First-principles data

According to HSE06@PBE, ordered Si$_{0.5}$Ge$_{0.5}$ (Cm) (-1.5% strain applied along the [100] axis) (remark: doubtful: the step to a band edge, which was taken from another method's bands, may not hold here) has a theoretical bandgap of 0.77 eV. In the lab, Si0.5Ge0.5 (alloy, amorphous) shows an optical gap of 1.43 eV (film, hydrogenated a-Si,Ge:H, about 50 at.% Ge, magnetron sputtered, Tauc plot).

At the DFT (LDA) level, Mn2Sb2Te5 (P-3m1) shows a theoretical bandgap of 0.00 eV.

According to DFT (r2SCAN), AlPO$_{4}$ (I$\bar{4}$) (-1.5% isotropic strain within the (001) plane) has a theoretical bandgap of 6.57 eV. Measurements on unstrained AlPO4 (phase not stated) find an optical gap of 8.1 eV.

According to vdW-DF-C09, In2GaAlO6 (P-6m2) (+1.5% (11-20) biaxial strain) has a theoretical bandgap of 1.33 eV.

At the GFN1-xTB (tight binding) level, B2NP (P-6m2) (at 6 GPa) (remark: doubtful: it relaxed to a cell whose proportions differ from the given one's by over 8%) shows a theoretical bandgap of 0.49 eV.

At the HSE06@PBE level, 3R-MoSSe (+2% isotropic strain within the (0001) plane) shows a theoretical bandgap of 1.06 eV. Experimentally, MoSSe (P3m1) has a band gap of 1.96 eV (film, 1 layer, 13 K, scanning tunnelling spectroscopy).

At the HSE06@PBE level, Li2TaNbO6 (R3) (+1.5% biaxial strain in the (11-20) plane) shows a theoretical bandgap of 5.36 eV.

According to DFT (LDA), YScAl2O6 (P-3m1) (on the lattice of YLuAl2O6) has a theoretical bandgap of 3.49 eV.

According to DFT (LDA), InAl2Sb3 (P3m1) (at 4.5 GPa) has a theoretical bandgap of 0.82 eV.

At the DFT (LDA) level, Hg2Ge (Fm-3m) shows a theoretical bandgap of 0.00 eV.

At the DFT (PBEsol) level, HgZnAg$_{2}$As$_{2}$S$_{6}$ (P1) (lattice parameters set to Ag$_{2}$CdHgAs$_{2}$S$_{6}$ values) shows a theoretical bandgap of 1.40 eV.

At the GW (G0W0 from PBE) level, ordered Hf$_{0.5}$Zr$_{0.5}$O$_{2}$ (P$\bar{4}$m2) (under biaxial strain of +2.4% in the (001) plane, other dimensions fixed) shows a theoretical bandgap of 5.38 eV.

At the PBE0 level, ordered Hf$_{0.25}$Zr$_{0.75}$O$_{2}$ (I$\bar{4}$2m) (-1.2% isotropic strain within the (001) plane) shows a theoretical bandgap of 6.67 eV.

According to HSE06@PBE, ZrHfSi$_{2}$O$_{8}$ (I$\bar{4}$m2) (+1.2% strain applied along the [100] axis) has a theoretical bandgap of 6.79 eV.

According to DFT (PBE), PtSr$_{2}$TeO$_{6}$ (I4/m) has a theoretical bandgap of 0.28 eV.

According to DFT (r2SCAN), wurtzite InSb (relaxed from Cmc2_1) (remark: doubtful: the gap is so narrow that the bands may be crossed or inverted) has a theoretical bandgap of 0.04 eV. Experiment gives InSb (sphalerite, F-43m) a band gap of 0.17 eV (300 K, direct).